DFT results

- strontium indium tantalum oxide (Sr2InTaO6) [No. 123]: GGA-PBE (remark: doubtful) theoretical band gap 0.8 eV; vs lab value: Sr2InTaO6 (P21/c): band gap = 3.84 eV (powder, diffuse reflectance)
- orthorhombic NiGe [Pnma], +2% biaxial strain in the (001) plane: r²SCAN near-Fermi-level density of states (DOS, window half-width ≈ 0.2 eV) 0.261 states/eV per atom
- potassium lanthanum ruthenium oxide (KLaRu2O6) [No. 123], +1.2% uniaxial deformation along [001]: GGA-PBE (remark: doubtful) magnetic moment 0.2 μB/atom
- MgCo6Ge6 [P6/mmm], -3% biaxial strain in the (0001) plane: GGA-PBEsol (remark: doubtful) E(ε) − E(0) 28.33 meV/atom
- lanthanum titanium tantalum oxide (LaTiTaO6) [No. 149]: GGA-PBE wavenumber of the lowest-lying optical phonon at the Brillouin zone centre (negative if imaginary) -35.87 cm^-1, relative permittivity εr (electronic contribution, averaged over directions) 4.934, polarization-averaged long-wavelength refractive index 2.221, double refraction (ne − no) -0.246
- MgCdTe2 [P3m1]: RPBE theoretical band gap 1.4 eV
- Ag-Cu-In compound AgCu2In [No. 123]: PBEsol+D3 (remark: doubtful) Fermi velocity averaged over the Fermi surface 11.42 10⁵ m/s
- O2Ti-II [No. 60], (010) biaxial strain, ε = +1.5%: Buckingham (force field) E(ε) − E(0) 5.225 meV/atom, average of the two in-plane principal stresses (tension taken as positive) 5.514 GPa
- hafnium titanium vanadium oxide (HfTiV2O8) [No. 3], (001) biaxial strain, ε = -1.6%: GGA-PBE distance from vanadium to the furthest atom in its first coordination sphere 2.018 Å, ε⊥ (normal to the (001) plane) 2.162 %
- hafnium tungsten nitride (HfWN2) [No. 187], -3% uniaxial deformation along [1-100]: GGA-PBEsol near-Fermi-level density of states (DOS, window half-width ≈ 0.2 eV) 0.439 states/eV per atom, E(ε) − E(0) 8.253 meV/atom, uniaxial stress (tension positive) -6.548 GPa
- Sc2SeTe2 [No. 160]: PBE+D3(BJ) elastic constant C13 16.66 GPa, elastic constant C33 51.92 GPa, elastic constant C44 14.87 GPa, polycrystalline Poisson's ratio ν (Hill average) 0.248
- wurtzite AsGa: GGA-PBE atomic volume 24 Å3/atom; vs lab value: AsGa (F-43m): volume = 22.59 Å³/atom (diffraction)
- magnesium cadmium chloride (MgCdCl4), 2D slab, in-plane strain: -0.75%, biaxial: r²SCAN+D3(BJ) EA 3.2 eV
- La2Co2O3Se2 [I4/mmm], no spin: GGA-PBEsol theoretical band gap 0.0 eV; vs lab value: La2Co2O3Se2 (I4/mmm): optical gap = 1.4 eV (powder, absorption onset)
- PtFe [R-3m], -3% biaxial strain in the (0001) plane, other dimensions held: r²SCAN (remark: not the ground state) magnetic moment 0.0 μB/atom; vs lab value: unstrained PtFe (L1_0, P4/mmm): saturation moment per atom = 1.7 μB (approximate value, magnetometry)
- magnesium lead sulfide (MgPb2S3) [No. 31]: LDA conduction-band effective mass 0.22 m_0
- Mg3SeTe2 [No. 44]: GGA-PBEsol conduction-band effective mass 0.18 m_0
- Ba2ZrPbO6 [P4/mmm]: PW91 hole effective mass (harmonic mean over directions) 1.696 m_0
- rubidium platinum chloride (Rb2PtCl6) [No. 225], lattice parameters set to K2PtCl6 values: GGA-PBEsol theoretical band gap 1.7 eV
- SrCaHf2O6 [P4/mmm]: LDA+U conduction-band effective mass 0.47 m_0
- C15 CaNi2 [No. 227]: vdW-DF-cx ΔHf -0.1 eV/atom
- nickel silicide (NiSi) [No. 59], +3.6% uniaxial deformation along [010]: LDA atomic volume 11 Å3/atom; vs lab value: unstrained NiSi (Pnma): volume = 12.09 Å³/atom (diffraction)
- AsIn3PSb [No. 6]: GGA-PBE atomic volume 31 Å3/atom
- indium gold oxide (InAu3O2) [No. 166]: GGA-PBE atomic volume 20 Å3/atom